{"formula": "Pb2Cd2S3Se", "sg": "R-3m", "xc": "DFT-LDA", "ΔEf [eV/atom]": -0.57}
{"formula": "rhombohedral HfHgO₃", "sg": "R3̄c", "xc": "SevenNet-l3i5 (machine-learned potential)", "ΔEf [eV/atom]": -2.17}
{"formula": "LuPd2Sn", "sg": "Fm-3m", "xc": "DFT-LDA", "ΔEf [eV/atom]": -0.91}
{"formula": "monoclinic AgCuFrRbTe₂", "sg": "C2/m", "xc": "PET-MAD-S 1.6 (machine-learned potential)", "ΔEf [eV/atom]": -0.71}
{"formula": "monoclinic AgIn₄Sb", "sg": "C2/m", "xc": "TM", "remark": "doubtful: it includes the strain energy of another functional's geometry", "ΔEf [eV/atom]": 0.06}
{"formula": "rhombohedral CInZr₂", "sg": "R3m", "xc": "AM05", "ΔEf [eV/atom]": -0.75}
{"formula": "trigonal As₂NaRbZn₂", "sg": "P3̄m1", "xc": "DFT (PBEsol)", "ΔEf [eV/atom]": -0.40}
{"formula": "hexagonal AuY", "sg": "P6₃/mmc", "xc": "HSE06 hybrid DFT", "ΔEf [eV/atom]": -0.74}
{"formula": "tetragonal KNa₂PS₄", "sg": "I4̄2m", "xc": "PET-OMat-S (machine-learned potential)", "ΔEf [eV/atom]": -0.93}
{"formula": "Ga2AlSbTe3", "sg": "Cm", "xc": "DFT (PBEsol)", "ΔEf [eV/atom]": -0.24}
{"formula": "rhombohedral GaO₂Pd", "sg": "R3̄m", "xc": "SevenNet-0 (machine-learned potential)", "ΔEf [eV/atom]": -1.23}
{"formula": "rhombohedral As₃Be₃H₃Mg₂Zn", "sg": "R3", "xc": "DFT-LDA", "remark": "doubtful: it includes the strain energy of another functional's geometry", "ΔEf [eV/atom]": -0.15}
{"formula": "tetragonal GaY₅", "sg": "P4/mmm", "xc": "DFT (PBEsol)", "ΔEf [eV/atom]": -0.20}
{"formula": "CdInBiTe", "sg": "R3m", "xc": "r2SCAN meta-GGA", "ΔEf [eV/atom]": -0.30}
{"formula": "rhombohedral BeHg₃Se₂Te₂", "sg": "R3m", "xc": "HSE06 hybrid DFT", "ΔEf [eV/atom]": -0.26}
{"formula": "monoclinic MoSe₆SnW", "sg": "Cm", "xc": "r2SCAN+rVV10", "ΔEf [eV/atom]": -0.41}
{"formula": "trigonal Al₂C₄Mo₅Ti", "sg": "P3m1", "xc": "r2SCAN meta-GGA", "ΔEf [eV/atom]": -0.22}
{"formula": "trigonal C₅Mo₂TaW₂", "sg": "P3m1", "xc": "WC", "remark": "doubtful: it includes the strain energy of another functional's geometry", "ΔEf [eV/atom]": -0.27}
{"formula": "hexagonal AgAuNa₂Te₂", "sg": "P6̄m2", "xc": "HSE06 hybrid DFT", "ΔEf [eV/atom]": -0.62}
{"formula": "tetragonal In₄NiPd", "sg": "P4/mmm", "xc": "OFR2", "ΔEf [eV/atom]": -0.32}
{"formula": "orthorhombic TaTiW₄", "sg": "Cmm2", "xc": "PBEsol+SOC", "remark": "doubtful: it includes the strain energy of another functional's geometry", "ΔEf [eV/atom]": 0.00}
{"formula": "rhombohedral Ag₃SSe₃Ta", "sg": "R3m", "xc": "PET-OMat-S (machine-learned potential)", "ΔEf [eV/atom]": -0.47}
{"formula": "PdGe", "sg": "R-3m", "xc": "optB88-vdW", "remark": "doubtful: it includes the strain energy of another functional's geometry", "ΔEf [eV/atom]": -0.18}
{"formula": "tetragonal CaPt₂Sn", "sg": "P4/mmm", "xc": "HSE06 hybrid DFT", "ΔEf [eV/atom]": -0.73}
{"formula": "Rh3CoGa2", "sg": "P-3m1", "xc": "DFT (PBEsol)", "ΔEf [eV/atom]": -0.43}
{"formula": "TiNbGe", "sg": "Ima2", "xc": "MS0", "remark": "doubtful: it includes the strain energy of another functional's geometry", "ΔEf [eV/atom]": -0.57}
{"formula": "trigonal F₆SnSr", "sg": "P312", "xc": "DFT-LDA", "remark": "doubtful: it includes the strain energy of another functional's geometry", "ΔEf [eV/atom]": -3.27}
{"formula": "monoclinic CuSn", "sg": "P2/m", "xc": "PBEsol+D3(BJ)", "ΔEf [eV/atom]": 0.11}
{"formula": "CaZn5Te6", "sg": "P-31m", "xc": "r2SCAN meta-GGA", "ΔEf [eV/atom]": -0.45}
{"formula": "tetragonal Al₆RuTi", "sg": "P4/mmm", "xc": "PET-OMAD-S (machine-learned potential)", "ΔEf [eV/atom]": -0.33}
{"formula": "In2LuAlS6", "sg": "R3", "xc": "r2SCAN+SOC", "ΔEf [eV/atom]": -1.25}
{"formula": "rhombohedral CaN₂Ta", "sg": "R3̄m", "xc": "r2SCAN meta-GGA", "ΔEf [eV/atom]": -1.43, "experiment": "formation enthalpy -643.7 kJ/mol, or -1.668 eV/atom (powder, high-temperature oxide melt drop solution calorimetry)"}